Task: estimate the r²SCAN result for Y3Zr2N4 (P-3m1).
Answer: volume 15 Å³/atom

Q: What does r²SCAN give for ordered CdSe0.25S0.75 (Pmn2_1)?
A: The volume is 26 Å³/atom.

Task: estimate the r²SCAN result for rock salt thorium(IV) carbide.
Answer: volume 19 Å³/atom

Task: estimate the r²SCAN result for FeSbTe (P2_1/c).
Answer: volume 21 Å³/atom

Q: What does r²SCAN give for Sc2MoAl3 (R-3m)?
A: The volume is 18 Å³/atom.

Q: What does r²SCAN give for ordered Mg0.75Zn0.25Te (P-43m)?
A: The volume is 32 Å³/atom.

Task: estimate the r²SCAN result for Y4AlN3 (P6_3/mmc).
Answer: volume 17 Å³/atom

Q: What does r²SCAN give for δ-MoN (P63mc)?
A: The volume is 10 Å³/atom.
In experiments on it, the volume is 10.01 Å³/atom (diffraction).

Task: estimate the r²SCAN result for Sc4In2O9 (P-3c1).
Answer: volume 12 Å³/atom

Q: What does r2SCAN+D4 give for ordered Bi2Se1.5S1.5 (R3m)?
A: The volume is 28 Å³/atom.

Q: What does r²SCAN give for Mg2ScO3 (Immm)?
A: The volume is 10 Å³/atom.

Q: What does r2SCAN+rVV10 give for zinc blende Ge0.5Si0.5?
A: The volume is 21 Å³/atom.